Simulation summary

r2SCAN meta-GGA run on rhombohedral PdLi (space group R-3m, No. 166) finished: phonon-limited resistivity at 300 K along the best direction in r2SCAN = 2.30 μΩ cm, ratio of the highest to the lowest resistivity by direction in r2SCAN = 4.45, phonon-limited resistivity at 77 K by Ziman's formula in r2SCAN = 0.49 μΩ cm, rise of the phonon-limited resistivity with temperature at 300 K in r2SCAN = 0.37 % per K, Drude lifetime of the electrons at 300 K in r2SCAN = 40.7 fs, plasma energy in r2SCAN = 6.22 eV
r2SCAN meta-GGA run on Ta4MoC5 (space group I4/m) finished: volume = 11 Å³ per atom
r²SCAN+rVV10 run on orthorhombic Na2NO3Br (space group Pnma, No. 62) finished: formation energy = -1.2 eV per atom
r2SCAN meta-GGA run on Cs2CaSiO4 (space group Cmc21) finished: volume = 21 Å³ per atom
PBEsol, at 300 K with vibrations run on hexagonal OsHfP (space group P-62m, No. 189) finished: volume at 300 K with vibrations by PBEsol = 14.95 Å³ per atom
GGA-PBEsol run on Ti3B2C2 (space group R-3m) finished: phonon-limited resistivity at 300 K = 8 μΩ cm
r²SCAN+U run on O3-type FeNaO2 finished: magnetic moment = 0.0 μB per atom; vs experiment: saturation moment per atom = 1.25 μB (in a saturating field, pulsed-field magnetization to 25 T)
GGA-PBEsol run on triclinic Ta4Sc2O2Se11 (space group P-1, No. 2) finished: magnetic moment = 0.0 μB per atom